Simulation summary

With vdW-DF, we obtain for SrCa3Hf4Sb8 (space group R-3m, No. 166) (under 4 GPa pressure) a mean density of states in a window of roughly ±0.4 eV centred on EF of 0.229 states/eV per atom.
Calculations on SnTiF6 (space group Fm-3m, No. 225) with SevenNet-0 (machine-learned potential) yield a bulk modulus B of 44 GPa.
With PET-OMAD-S (machine-learned potential), we obtain for Cu4AgAl5 (space group P4/mmm) (+2.4% uniaxial strain along [110]) an average volume per atom of 13.7 Å3/atom.
With mBJ, we obtain for α-calcium difluoride (uniaxial [111] strain of +1%, laterally clamped) a calculated electronic band gap of 10.19 eV. As measured, unstrained CaF2 (Fm-3m) has a band gap of 12.0 eV.
Calculations on SrZrN2 (space group I-42d, No. 122) with hybrid DFT (HSE06) yield a CBM effective mass of 0.51 m_0.
Calculations on VSn2Se6 (space group C2/m, No. 12) with MS-PBEl (remark: doubtful: it includes the strain energy of another functional's geometry) yield a formation energy from the elements of -0.38 eV/atom.
Calculations on SnGe4Se5 (space group C2/m, No. 12) (under uniaxial strain of +0.5% in the [100] direction) with DFT (r2SCAN) yield an elastic strain energy of 0.116 meV atom⁻¹ and a tension-positive uniaxial stress of 0.385 GPa.
With MACE-MPA-0 (machine-learned potential), we obtain for weberite-type Ag2Te2O7 (biaxially strained by -1.5% in the (001) plane) an average volume per atom of 13.4 Å3/atom.
With PET-OMat-S (machine-learned potential), we obtain for Ce3GeN (space group Pm-3m, No. 221) a formation energy from the elements of -0.94 eV/atom.
With hybrid DFT (HSE06), we obtain for Ti8LiPdZn2 (space group I4/mmm, No. 139) (remark: doubtful: it includes the strain energy of another functional's geometry) a formation energy from the elements of -0.19 eV/atom.
Calculations on CdSn2S3 (space group Cmcm, No. 63) with hybrid DFT (HSE06) (remark: doubtful: it includes the strain energy of another functional's geometry) yield a formation energy from the elements of -0.41 eV/atom.
Calculations on NbO2 (space group Pbca) with TPSS yield a reflectivity R(λ = 589 nm) of 36.84 %, an optical constant n at 589 nm of 2.360, a k (589 nm) of 1.912, an optical constant n at 193 nm of 1.669 and a k (193 nm) of 1.228.
Calculations on Ni6PtPd (space group Fm-3m, No. 225) with DFT (PBEsol) yield a formation energy from the elements of -0.02 eV/atom.
With MS1, we obtain for Pd2AuIn (space group P4/mmm, No. 123) an average volume per atom of 16.3 Å3/atom.
With hybrid DFT (HSE06), we obtain for MgPt2 (space group Pnma, No. 62) (remark: without LO-TO splitting) an ω_max(Γ) of 303 1/cm.
Calculations on RbF5 (space group I41/amd) with DFT (PBEsol) yield a hole effective mass (harmonic mean over directions) of 0.812 m_0.
With DFT (r2SCAN), we obtain for GeIrF6 (space group P-3, No. 147) an average volume per atom of 13.0 Å3/atom.
With HSE03, we obtain for boron monoselenide (space group R-3m, No. 166) (under 1 GPa pressure) a calculated electronic band gap of 2.40 eV.
Calculations on PbSiC3 (space group R3m) with SevenNet-0 (machine-learned potential) (remark: doubtful: it includes the strain energy of another functional's geometry) yield a formation energy from the elements of 1.19 eV/atom.
With DFT-LDA, we obtain for molybdenum(IV) sulfide (space group P-6m2, No. 187) (under 2 GPa pressure) a hole effective mass (harmonic mean over directions) of 0.734 m_0. As measured, MoS2 (2H, P63/mmc) at ambient pressure has a hole mass of 0.8 m_e (in the basal plane, 20 K, ARPES).
With MEAM (force field), we obtain for Pd5Ni4 (space group Immm, No. 71) (uniaxial [100] strain of +2%, laterally clamped) an elastic strain energy of 4.443 meV atom⁻¹ and a tension-positive uniaxial stress of 5.148 GPa.
With DFT (r2SCAN), we obtain for LaCoAl6 (space group P4/mmm, No. 123) (with the lattice vectors of LaCoGa6) an elastic constant C33 of 209.5 GPa, an elastic constant C44 of 53.22 GPa, a Poisson's ratio from the Hill-averaged bulk and shear moduli of 0.262, a speed of sound (longitudinal, polycrystalline) of 6.638 km/s, a transverse elastic wave velocity in the polycrystal of 3.768 km/s and a Debye temperature ΘD from the average sound velocity of 476.7 K.
Calculations on Zn4ScGaO7 (space group P63/mmc) with MACE-MPA-0+D3(BJ) (machine-learned potential) yield an elastic constant C44 of 42.25 GPa, a Poisson's ratio from the Hill-averaged bulk and shear moduli of 0.349, a speed of sound (longitudinal, polycrystalline) of 6.529 km/s, a transverse elastic wave velocity in the polycrystal of 3.142 km/s and a Debye temperature ΘD from the average sound velocity of 461.7 K.
With rev-vdW-DF2, we obtain for VMoS2Se2 (space group R3m, No. 160) (biaxially strained by -1.6% in the (0001) plane) a mean density of states in a window of roughly ±0.2 eV centred on EF of 0.295 states/eV per atom, a degree of spin polarisation around EF of -25.84 %, a maximum site-projected spin moment of 0.690 μB, an elastic strain energy of 6.727 meV atom⁻¹ and a mean in-plane stress σ∥ (positive = tensile) of -3.604 GPa.